First-principles data

We ran PBEsol on ordered Hf$_{0.5}$Zr$_{0.5}$O$_2$ (Cmmm) and found that its cell parameter a is 6.837 angstrom, its cell length b is 6.849 angstrom, its unit-cell parameter c is 3.226 angstrom, its D$_{calc}$ is 7.336 g cm⁻³, its average distance from each atom to its closest neighbor is 2.086 angstrom and its minimum atomic pair distance r$_{min}$ is 2.082 angstrom.
We ran PBE on ordered PbS$_{0.5}$Se$_{0.25}$Te$_{0.25}$ (Cm) and found that its cell parameter a is 14.55 angstrom, its cell length b is 4.381 angstrom, its unit-cell parameter c is 7.584 angstrom and its lattice angle β of the conventional cell is 99.86 deg.
We ran PBEsol on Ag$_3$AsS$_3$ (R3c) and found that its cell parameter a is 10.63 angstrom and its unit-cell parameter c is 8.777 angstrom. Experimentally, it has a = 10.816, c = 8.695 Å (299 K, powder XRD).
When ordered Ge$_{0.5}$SiSn$_{0.5}$C (P3m1) is calculated with r2SCAN, the cell parameter a is 3.512 angstrom and the unit-cell parameter c is 8.724 angstrom.
We ran PBE+D3(BJ) on a Sb$_{Se}$ center in ordered GaTe$_{0.25}$Se$_{0.25}$S$_{0.5}$ (P3m1) (1 in 4) and found that its cell parameter a is 3.785 angstrom, its unit-cell parameter c is 15.78 angstrom, its doped-site bond distance d$_{avg}$, averaged over the 3 nearest neighbours is 2.609 angstrom and its change in cell volume per atom is 0.075 %.
We ran r2SCAN on ordered In$_{0.5}$Al$_{0.5}$N (Pna2$_1$) and found that its cell parameter a is 5.715 angstrom, its cell length b is 6.647 angstrom and its unit-cell parameter c is 5.362 angstrom.
We ran PBE on a S$_{N}$ center (site 1 of 2) in β-Ge$_3$N$_4$ (1 in 16) and found that its cell parameter a is 8.261 angstrom, its unit-cell parameter c is 3.193 angstrom, its doped-site bond distance d$_{avg}$, averaged over the 3 nearest neighbours is 2.317 angstrom and its change in cell volume per atom is 4.829 %.
When ordered Sn$_{0.25}$Ge$_{0.375}$Si$_{0.375}$ (Cm) is calculated with PBEsol, the cell parameter a is 13.50 angstrom, the cell length b is 4.098 angstrom, the unit-cell parameter c is 7.113 angstrom and the lattice angle β of the conventional cell is 99.88 deg.
When SnPb$_3$S$_4$ (P4/mmm) is calculated with PBE, the cell parameter a is 4.217 angstrom and the unit-cell parameter c is 11.97 angstrom.
When In substituting for Sn in Cu2ZnSnS4 (I-4) (1 in 4) is calculated with PBEsol, the cell parameter a is 5.362 angstrom, the unit-cell parameter c is 10.81 angstrom, the doped-site bond distance d$_{avg}$, averaged over the 4 nearest neighbours is 2.465 angstrom and the change in cell volume per atom is -0.073 %.
We ran PBEsol on TiNi$_2$O$_4$ (Fd$\bar{3}$m) and found that its cell parameter a is 8.267 angstrom, its D$_{calc}$ is 5.391 g cm⁻³, its average distance from each atom to its closest neighbor is 1.900 angstrom and its mean bond length at the Ni site for 6-fold coordination is 2.035 angstrom.
When Mg$_7$Li (P$\bar{6}$m2) is calculated with r2SCAN, the cell parameter a is 6.353 angstrom and the unit-cell parameter c is 5.066 angstrom.
When Ga$_2$La (Cmmm) (under -2.4% of biaxial strain in the (11-20) plane) is calculated with PBEsol, the cell parameter a is 4.321 angstrom, the cell length b is 7.262 angstrom and the unit-cell parameter c is 4.263 angstrom.
When ordered TiNiGe$_{0.5}$Si$_{0.5}$ (Pmn2$_1$) is calculated with PBE, the cell parameter a is 3.707 angstrom, the cell length b is 6.222 angstrom, the unit-cell parameter c is 7.096 angstrom, the D$_{calc}$ is 6.369 g cm⁻³, the average distance from each atom to its closest neighbor is 2.422 angstrom and the mean bond length at the Si site for 9-fold coordination is 2.493 angstrom.
We ran PBE+D3(BJ) on a S$_{Se}$ center (site 1 of 3) in ordered In$_{0.5}$Ga$_{0.5}$Se$_{0.75}$Te$_{0.25}$ (P3m1) (1 in 12) and found that its cell parameter a is 3.969 angstrom, its unit-cell parameter c is 16.33 angstrom, its doped-site bond distance d$_{avg}$, averaged over the 3 nearest neighbours is 2.544 angstrom and its change in cell volume per atom is -0.657 %.
When ordered In$_{0.5}$Al$_{0.5}$P (P1) is calculated with PBE, the cell parameter a is 4.046 angstrom, the cell length b is 9.058 angstrom and the unit-cell parameter c is 10.70 angstrom.
When fluorite-type NbH2 (Fm-3m) is calculated with PBE, the cell parameter a is 4.556 angstrom. Experiment gives it a = 4.562 Å (CaF2 type).
We ran PBEsol on Fe$_2$Re$_2$HfMg (Pm) and found that its cell parameter a is 4.983 angstrom, its cell length b is 8.214 angstrom, its unit-cell parameter c is 4.984 angstrom, its D$_{calc}$ is 12.87 g cm⁻³, its average distance from each atom to its closest neighbor is 2.597 angstrom and its lattice angle β of the conventional cell is 119.7 deg.
We ran r²SCAN+D3(BJ) on MoSeTe (R3m) and found that its cell parameter a is 3.421 angstrom, its unit-cell parameter c is 20.23 angstrom, its D$_{calc}$ is 7.352 g cm⁻³, its average distance from each atom to its closest neighbor is 2.596 angstrom and its average spacing between neighboring layers is 6.742 angstrom.
We ran PBE on a free-standing 2D crystal of GeSe and found that its cell parameter a is 3.969 angstrom, its cell length b is 4.273 angstrom, its average distance from each atom to its closest neighbor is 2.542 angstrom, its z$_{max}$ − z$_{min}$ of the atomic positions is 2.609 angstrom and its mean bond length at the Se site for 3-fold coordination is 2.621 angstrom.
When LaSi$_2$NbO$_8$ (I$\bar{4}$m2) is calculated with PBE, the cell parameter a is 6.946 angstrom, the unit-cell parameter c is 6.031 angstrom, the D$_{calc}$ is 4.748 g cm⁻³, the average distance from each atom to its closest neighbor is 1.756 angstrom and the minimum atomic pair distance r$_{min}$ is 1.642 angstrom.
When a Bi$_{Te}$ center (next to 3 Cd and 1 Mn) in MnCd$_3$Te$_4$ (Pmm2) (1 in 16) is calculated with r2SCAN, the cell parameter a is 4.587 angstrom, the cell length b is 9.170 angstrom, the unit-cell parameter c is 6.534 angstrom, the doped-site bond distance d$_{avg}$, averaged over the 4 nearest neighbours is 2.843 angstrom and the change in cell volume per atom is 0.261 %.
We ran r²SCAN+D3(BJ) on Mo$_2$WNbSe$_8$ (P$\bar{6}$m2) and found that its cell parameter a is 3.340 angstrom and its unit-cell parameter c is 25.90 angstrom.
When a sheet of LuLaTe6 is calculated with PBE, the cell parameter a is 4.368 angstrom and the z$_{max}$ − z$_{min}$ of the atomic positions is 9.306 angstrom.